DFT results

β-Sn (+0.5% uniaxial deformation along [001]) was studied in hybrid DFT (HSE06), where its V/N equals 27.4 Å3/atom. When unstrained Sn (I41/amd) is measured, the volume is 27.06 Å³/atom (298 K, diffraction).